With PBEsol, we obtain for cubic Y2O3 (space group Ia-3) (-1% biaxial strain in the (001) plane) an energy difference ΔE with respect to the unstrained lattice of 2.120 meV atom⁻¹ and an average in-plane stress (tensile positive) of -2.225 GPa.

With PBEsol, we obtain for a 2D slab of InGaS$_2$ (remark: doubtful) a CBM depth below vacuum of 4.52 eV.

With PBE, we obtain for PtNi$_3$Ge$_2$Si$_2$ (space group Pm) (uniaxially strained by -1.5% along [001]) a theoretical band gap E$_g$ of 0.00 eV.

Calculations on AlBN$_2$ (space group P3m1) (at a pressure of 5 GPa) with PBE (remark: doubtful) yield a m$_e$* of 0.79 m_e.

With PBEsol, we obtain for Ta$_2$W$_2$MoN$_5$ (space group C2) (at a pressure of 8 GPa) an average volume per atom of 10.1 A^3/atom.

Calculations on TaZrTi$_2$N$_4$ (space group C2/m) with r2SCAN yield an average Ta-site bond length (6 nearest neighbors) of 2.201 Å.

Calculations on Hf$_{10}$CoBi$_4$Sb (space group I422) with PBE yield a theoretical E$_g$ sampled on the k-grid (possibly larger than the full-zone gap, set to 0 when less than 0.1 eV) of 0.00 eV.

With r2SCAN, we obtain for PdNiGe$_2$ (space group P2$_1$/m) a theoretical band gap E$_g$ of 0.00 eV.

Calculations on ZrSnS$_4$ (space group P$\bar{4}$m2) with PBEsol (remark: doubtful) yield a density of states N(E) averaged over approximately E$_F$ ± 0.2 eV of 0.110 states/eV per atom.

With PBEsol, we obtain for chromous chloride (CrCl$_2$) (space group Pnn2) ((001)-plane biaxial strain: -2.4%) a hole effective mass (harmonic mean over directions) of 4.380 m_e, a largest atomic spin magnetic moment of 3.237 μB, an energy difference ΔE with respect to the unstrained lattice of 2.258 meV atom⁻¹ and an average in-plane stress (tensile positive) of -0.774 GPa. In the lab, unstrained CrCl2 (distorted rutile, Pnnm) shows an ordered moment of 3.86 μB (for Cr).

Calculations on a 2D slab of Ga$_6$TeSe$_2$S$_3$ with HSE06@PBE (remark: doubtful) yield an ionization energy of 6.52 eV.

Calculations on Cu2GaAlO4 (space group P-3m1) (+1% biaxial strain in the (0001) plane) with PBEsol yield an average volume per atom of 10.6 A^3/atom.

Calculations on H$_{12}$CuSnN$_2$O$_6$ (space group P$\bar{1}$) ((100)-plane biaxial strain: +1.5%) with MS2 yield a theoretical band gap E$_g$ of 2.06 eV.

Calculations on Ge$_3$C (space group P3m1) ((0001)-plane biaxial strain: +1.6%) with WC (remark: doubtful) yield an average band velocity magnitude at E$_F$ of 4.191 10⁵ m/s.

Calculations on hafnium dioxide (HfO$_2$) (space group Pbca) with HSE06@PBE yield a theoretical minimum direct energy gap of 5.813 eV. In experiments on HfO2 (monoclinic, P21/c), the smallest direct gap is 5.61 eV (powder, 300 K, diffuse reflectance).

Calculations on Mn$_6$InZnN$_2$ (space group P4/mmm) with PBE yield a net magnetization of 0.80 μB per atom.

Calculations on Mg$_3$ZnCd$_2$S$_3$Se$_3$ (space group Cm) (uniaxially strained by -1.5% along [010]) with r2SCAN yield an average volume per atom of 24.5 A^3/atom.

Calculations on Ti$_3$Nb$_2$C$_2$N$_3$ (space group Imm2) ((001)-plane biaxial strain: -1.5%) with r2SCAN yield a density of states N(E) averaged over approximately E$_F$ ± 0.2 eV of 0.393 states/eV per atom, an energy difference ΔE with respect to the unstrained lattice of 8.881 meV atom⁻¹ and an average in-plane stress (tensile positive) of -9.095 GPa.

Calculations on MgH$_2$MoO$_5$ (space group P$\bar{1}$) (uniaxially strained by -1% along [001]) with MACE-MPA-0+D3(BJ) (machine-learned potential) yield an energy difference ΔE with respect to the unstrained lattice of 0.310 meV atom⁻¹ and a uniaxial stress σ (positive in tension) of -0.821 GPa.

With MACE-MPA-0 (machine-learned potential), we obtain for Ag5HgSbO6 (space group P-31c) (-2.4% biaxial strain in the (11-20) plane) an energy difference ΔE with respect to the unstrained lattice of 6.233 meV atom⁻¹ and an average in-plane stress (tensile positive) of -2.643 GPa.

With PBE, we obtain for NaCl-type lanthanum monosulfide a density of states N(E) averaged over approximately E$_F$ ± 0.2 eV of 0.580 states/eV per atom, an average band velocity magnitude at E$_F$ of 6.880 10⁵ m/s, a modulus of rigidity (Hill average) of 40.64 GPa, a Young's modulus (Voigt–Reuss–Hill average) of 104.5 GPa, a C$_{11}$ of 194.6 GPa and a C$_{12}$ of 24.16 GPa.

With PBEsol, we obtain for calcite-type vanadium borate ((0001)-plane biaxial strain: +1%) a theoretical band gap E$_g$ of 0.00 eV.

Calculations on Pd$_3$Pt$_3$Si$_2$ (space group Pmmm) with rSCAN (remark: doubtful: it includes the strain energy of another functional's geometry) yield an E$_f$ of -0.37 eV per atom.

With PBEsol, we obtain for HfZrNi$_6$ (space group P$\bar{6}$m2) ((10$\bar{1}$0) plane strained biaxially by -1.5%, remaining dimensions unchanged) a theoretical band gap E$_g$ of 0.00 eV.